r²SCAN predicts that Hf$_{3}$Si$_{2}$ (111) (P4/mbm, no. 127) has a work function of 4.18 eV.

HSE predicts that Gd$_{7}$LaNi$_{8}$O$_{16}$ (P$\bar{1}$, no. 2) (remark: the magnetic order is undecided) has a net moment of 0.22 μB/atom.

the study of a defect (r²SCAN, against HSE06's band edges) predicts that the point defect C$_{i}$ in CdCu$_{2}$S$_{2}$Se$_{2}$Sn (C2, no. 5) has a defect's formation energy in mid-gap, under the growth that favours it of 3.91 eV and an interstitial's formation energy in mid-gap, from its element of 3.91 eV.

r²SCAN predicts that kesterite Cu$_{2}$MgSe$_{4}$Sn has an energy of formation of -0.62 eV/atom.

r²SCAN predicts that BaP$_{2}$Pd$_{4}$ (P4$_{2}$/mnm, no. 136) has a shear modulus of 32 GPa and a Young's modulus of 88 GPa.

G0W0 with spin-orbit coupling predicts that N$_{4}$WZn$_{3}$ (Pmn2$_{1}$, no. 31) has a calculated band gap of 3.78 eV. In experiments on it, the band gap is 4.0 eV (powder, diffuse reflectance).

DD-RSH-CAM predicts that orthorhombic ZnSiN2 (Pna21) has a calculated band gap by DD-RSH-CAM of 5.52 eV.

r²SCAN predicts that BeNi$_{3}$Ti$_{2}$ (21$\bar{3}$0) (P6$_{3}$/mmc, no. 194) has a work function of 4.11 eV.

r²SCAN+rVV10 gives BiBrSe (Pnma, no. 62) a volume of 29.9 Å³/atom.

r²SCAN gives the neutral point defect V$_{Pd}$ in GaLaPd$_{2}$Si (P4/nmm, no. 129) (Pd-rich) a defect formation energy of 2.11 eV.

the study of a defect (r²SCAN, against HSE06's band edges) predicts that the point defect Li$_{i}$ in AlGa$_{3}$O$_{6}$ (P$\bar{1}$, no. 2) has a defect's formation energy in mid-gap, under the growth that favours it of 1.06 eV and a mid-gap cost of interstitial Li from its element of -1.28 eV.

r²SCAN+rVV10 gives Bi$_{3}$O$_{2}$Se$_{3}$ (I4/mmm, no. 139) a density of 8.24 g/cm³, an energy above competing phases of 39 meV/atom and a cohesive energy of 3.48 eV/atom.

r²SCAN predicts that Cr$_{5}$N$_{6}$ (P6$_{3}$/mcm, no. 193) has a calculated band gap of 0.31 eV.

r²SCAN+rVV10 gives AgCd$_{3}$ (P$\bar{6}$m2, no. 187) a shear modulus of 28 GPa and a Young's modulus of 74 GPa.

HSE predicts that GeO$_{8}$Sr$_{6}$ (Fm$\bar{3}$m, no. 225) has a calculated least direct gap of 3.35 eV.

the study of a defect (r²SCAN, along one configuration coordinate) gives the point defect Tl$_{Zn}$ in Cu$_{2}$S$_{2}$SiTe$_{2}$Zn (C2, no. 5) a width of the defect's emission band at half its height, at 300 K of 0.27 eV and a defect's Huang-Rhys factor of 14.1.

r²SCAN predicts that Cl$_{4}$ErNa (010) (P2/c, no. 13) (remark: 4f levels left out) has an ionization energy of 7.79 eV.

r²SCAN predicts that Cs$_{2}$HgTe (Fm$\bar{3}$m, no. 225) has a volume of 45.5 Å³/atom.

r²SCAN gives Mn$_{3}$N$_{8}$Sr$_{8}$ (010) (C2/m, no. 12) a work function of 2.68 eV.

r²SCAN gives CuGdIr (Imma, no. 74) a density of 13.30 g/cm³, an energy above competing phases of -4 meV/atom, a cohesive energy of 5.57 eV/atom and a states at Fermi level of 0.47 per eV per atom.

rev-vdW-DF2 predicts that bcc F$_{6}$S has a density of 2.40 g/cm³ and an energy above competing phases of 6 meV/atom. In the lab, F6S (phase not stated) shows a density of 2.863 g/cm³ (77.95 K).

r²SCAN gives Mg3Ni4Si4N3 (I4/mmm) a volume of 12.4 Å³/atom.

r²SCAN+U+rVV10 gives a (01$\bar{1}$2)-oriented surface of pyrophanite (MnO$_{3}$Ti) (R$\bar{3}$, no. 148) a surface energy of 1.39 J/m2.

r²SCAN predicts that AlHgInO$_{4}$ (Imma, no. 74) has an energy of formation of -1.88 eV/atom.

r²SCAN gives Ca$_{2}$In$_{8}$Mg (113) (P4/mmm, no. 123) (remark: on (113), nearest to In) a barrier to splitting adsorbed H2 in r2SCAN of 0.66 eV, a barrier to splitting gaseous H2 in r2SCAN of 0.573 eV, an energy of H2's fragments side by side in r2SCAN of 0.33 eV and a transition-state energy for splitting H2 in r2SCAN of 0.57 eV.

r²SCAN+rVV10 gives the (101) surface of CaMgTl (Pnma) a surface energy of 0.76 J/m2.

r²SCAN gives HfO$_{4}$Ti (P2$_{1}$2$_{1}$2, no. 18) a static permittivity of 62.4. Measurements on HfO4Ti (alloy, Pbcn) find a static permittivity of 33 (293 K, dielectric measurement at 1 kHz).

HSE predicts that SrGeTeO6 (P312) has a net moment of 0.00 μB/atom.

RPBE gives Co$_{4}$Si$_{7}$Zr$_{4}$ (110) (I4/mmm, no. 139) (slab: large) an adsorption energy of H by RPBE of -0.857 eV.

r²SCAN+rVV10, without spin-orbit coupling, over all directions predicts that F$_{9}$K$_{2}$Nb$_{3}$ (C2/m, no. 12) (remark: or more) has a mean electron mass of 50.00 m_e.

r²SCAN predicts that Mn$_{2}$Ni$_{9}$W (P4/mmm, no. 123) has a calculated band gap of 0.00 eV.

r²SCAN+rVV10 predicts that PdZr$_{2}$ (111) (Fd$\bar{3}$m, no. 227) has a surface energy of 2.00 J/m2.